First-principles data

crystal & space group & case & functional & remark & result & experimental value \\
\hline
LaPdMnGe$_{2}$ & I-4m2, #119 & +1% biaxial strain in the (110) plane & HSE06 & without LO-TO splitting & highest zone-center phonon frequency 222 cm-1 & - \\
RaSrPd$_{2}$O$_{6}$ & P3m1, #156 & - & r2SCAN+D3(BJ) & - & volume 14.8 Å³/atom & - \\
HfZr$_{2}$ & P6/mmm, #191 & - & vdW-DF3-opt2 & - & lowest optical phonon at the zone centre (negative if imaginary) 87.69 cm⁻¹ & - \\
Mg2LaYNi4Ga4 & C2/m & - & r2SCAN+rVV10 & - & volume 17.1 Å³/atom & - \\
ZrVAl$_{2}$ & I4/mmm, #139 & on the lattice of TiVAl2 & PBEsol & - & lowest optical phonon at the zone centre (negative if imaginary) 137.8 cm⁻¹; resistivity from phonons at 300 K (in the basal plane) 20.00 μΩ cm; resistivity from phonons at 300 K (along c) 22.91 μΩ cm; electron-phonon coupling constant λ 0.459; electrons' mean free path at 300 K 6.123 nm & - \\
MoCu$_{3}$ & P4/mmm, #123 & on the lattice of TaCu3 & LDA & - & density of states within about 0.2 eV of the Fermi level 0.616 states/eV per atom; mean Fermi velocity 4.702 10⁵ m/s & - \\
V$_{2}$Sn & I4/mmm, #139 & -2% biaxial strain in the (100) plane & GAM & without LO-TO splitting & highest zone-center phonon frequency 307 cm-1 & - \\
SrBr$_{3}$ & P-1, #2 & - & r2SCAN & without LO-TO splitting & highest zone-center phonon frequency 206 cm-1 & - \\
CdSnPAs & I2$_{1}$2$_{1}$2$_{1}$, #24 & - & PBEsol & - & lowest optical phonon at the zone centre (negative if imaginary) 47.16 cm⁻¹ & - \\
CdHg6Te7 & R3m & - & PBEsol & - & formation energy -0.18 eV/atom & - \\
InVO4 & Cmcm & -1.6% uniaxial strain along [100] & PBEsol & - & volume 13.5 Å³/atom & unstrained InVO4 (Cmcm): volume = 13.53 Å³/atom (diffraction) \\
HfTi$_{5}$C$_{3}$ & P31m, #157 & - & TPSS & - & density of states within about 0.2 eV of the Fermi level 0.749 states/eV per atom & - \\